Computed values

We ran DFT-r2SCAN on monoclinic Mo2Pt4NiSi5 in Pm, no. 6 and found that its calculated band gap is 0.00 eV.
When orthorhombic InGaAsSb in Pmm2, no. 25 is calculated with HSEsol (remark: doubtful: the step to a band edge, which was taken from another method's bands, may not hold here), the calculated band gap is 0.00 eV.
We ran DFT (LDA) on monoclinic Mg2CdHg2S2Te3 in Cm, no. 8 and found that its V/N is 28.6 Å³/atom.
Experimentally, MnSi (P213) has a volume of 11.82 Å³/atom (diffraction). When B20 MnSi in P2_13, no. 198 is calculated with PET-OMat-S (machine-learned potential), the V/N is 11.6 Å³/atom.
We ran DFT-PBEsol on monoclinic CsSrCl3 in Cm, no. 8 and found that its mean nearest-neighbour (NN) distance of chlorine for a coordination number of 2 is 2.810 Å.
When rhombohedral ZnGeCSe in R3m, no. 160 is calculated with DFT-PBE (remark: doubtful), the electronic DOS in a window of about ±0.2 eV centered on the Fermi energy is 0.030 states/eV per atom.
When neutral Pd on the Pt site in tetragonal PtPdSi in I-4m2, no. 119 (24-atom cell) is calculated with TPSS, the electronic DOS in a window of about ±0.4 eV centered on the Fermi energy is 0.423 states/eV per atom.
When Cl at the Te position in trigonal WMoS3Te in P3m1, no. 156 (1 in 4) is calculated with PBE+D3(BJ), the energy of substitution is -0.37 eV.
We ran DFT-PBEsol on the (001) face of perovskite NaMgF3 in Pnma, no. 62 (8.0 Å film) and found that its electron affinity is 2.19 eV.
In the lab, ZrTiO4 (alloy, Pbcn) shows a band gap of 3.65 eV (diffuse reflectance at room temperature). We ran DFT-HSE06 on ZrTiO4 in Pc and found that its calculated direct gap E_g,dir is 4.653 eV.
We ran MACE-MPA-0 (machine-learned potential) on trigonal In2PAs in P3m1, no. 156 and found that its E_f is -0.24 eV/atom.
We ran DFT-PBEsol on Si4GeC in Pm and found that its average C nearest-neighbor distance is 1.540 Å and its average Ge nearest-neighbor distance is 2.044 Å.
When In at the Pb position (4-fold site) in antiferroelectric orthorhombic PbHfO3 (1 in 8) is calculated with r2SCAN+rVV10 (remark: doubtful), the total spin magnetic moment of the cell is 1 μB.
We ran rVV10 on a nanosheet of monoclinic Hf2ZrS2Se4 in Cm, no. 8 (1 layer) and found that its E_f is -1.33 eV/atom.
We ran DFT-PBEsol on Si substituting for P in Al2PSb in P3m1 (11.1% Si) and found that its cell length a is 4.080 Å, its unit-cell parameter c is 6.837 Å, its average distance from the dopant site to its 4 nearest neighbors is 2.436 Å and its relative change in volume per atom is 0.213 %.
When the (100) surface of NiAgIn4 in I422 (10.2 Å film) is calculated with DFT-PBE, the ⟨d_NN⟩ is 2.711 Å, the separation of the film's two opposite outermost atomic planes is 8.874 Å and the shortest interatomic distance is 2.643 Å.
When the (110) face of orthorhombic Ti2CuAl in Pmmm, no. 47 (7.0 Å film) is calculated with DFT-PBEsol, the work function is 4.07 eV.
When Pb at the Mo position (next to 4 Mo and 4 W) in monoclinic WMo2 in C2/m, no. 12 (1 in 24) is calculated with DFT-PBEsol, the electronic DOS in a window of about ±0.4 eV centered on the Fermi energy is 0.574 states/eV per atom.
When orthorhombic RbLaSi4 in C222_1, no. 20 is calculated with DFT (LDA), the E_f is -0.19 eV/atom.
We ran DFT-PBE on cubic BaSrZrTiO6 in F-43m, no. 216 and found that its bulk elastic modulus is 158 GPa.
When the (110) face of orthorhombic TiVSi4 in F222, no. 22 (6.1 Å film) is calculated with DFT-PBE, the ⟨d_NN⟩ is 2.443 Å, the separation of the film's two opposite outermost atomic planes is 5.378 Å and the shortest interatomic distance is 2.382 Å.
We ran DFT-r2SCAN on the (110) face of tetragonal AgNiCuAl in P4mm, no. 99 (8.2 Å film) and found that its calculated band gap is 0.00 eV.
When a neutral Se monovacancy (site 1 of 4) in trigonal MoSeTe in P3m1, no. 156 (36-atom cell, from the pure elements) is calculated with DFT (LDA) (remark: doubtful: it includes the strain energy of another functional's geometry), the E_f is 3.41 eV.
We ran DFT-r2SCAN on tetragonal Mg4ZrGeO8 in I-4, no. 82 and found that its V/N is 12.9 Å³/atom.
When the (11-20) face of rhombohedral CuInPI in R3m, no. 160 (6.2 Å film) is calculated with DFT-PBE, the ionization potential is 4.96 eV.
When trigonal Mg2CdZnO4 in P3m1, no. 156 is calculated with DFT-PBE, the E_f is -1.91 eV/atom.
We ran DFT-PBE on the (11-20) surface of InGaAl2P4 in P3m1 (7.8 Å film) (remark: doubtful: it includes the strain energy of another functional's geometry) and found that its surface energy γ is 0.67 J m⁻².
When the (10-10) face of trigonal Ga3ScAl2N6 in P31m, no. 157 (9.8 Å film) is calculated with DFT-PBE, the ionization potential is 5.93 eV.
We ran DFT-PBE on a neutral Ge monovacancy (site 5 of 5) in rhombohedral Ge5Si9 in R3m, no. 160 (42-atom cell, Si-rich) (remark: doubtful: it includes the strain energy of another functional's geometry) and found that its E_f is 1.89 eV.
In the lab, Sc2O3 (C-type (bcc), Ia-3) shows a formation enthalpy of -1909 kJ/mol (298.15 K). When Sc2O3 in Pbcn is calculated with DFT-PBEsol (remark: doubtful: it includes the strain energy of another functional's geometry), the E_f is -3.57 eV/atom.
When the (110) face of tetragonal WGeSi in I4mm, no. 107 (4.6 Å film) is calculated with PET-MAD-S 1.6 (machine-learned potential), the surface energy γ is 1.90 J m⁻².
When a nanosheet of trigonal HfSSe in P3m1, no. 156 (2 layers) is calculated with PBE+D3(BJ), the cleavage energy E_cl is 0.43 J m⁻².